Simulation summary

* AlRhRuTi [F-43m, no. 216], +1.2% biaxial strain parallel to (110): r²SCAN volume 14 Å3/atom
* η-Sn4Au [Ccce, no. 68]: r²SCAN volume 26 Å3/atom; vs measured: Sn4Au (Aea2): volume 24.84 Å³/atom (diffraction)
* RhCdSi2 [P4/nmm, no. 129]: HSE volume 16 Å3/atom
* InSbTe2 [C2/m, no. 12], under 2 GPa: GGA-PBEsol volume 34 Å3/atom